Crystal, Space group, Functional, Volume [Å³ per atom], experiment
W18O49, P2/m, BLYP, 13.8, volume = 13.13 Å³/atom (diffraction)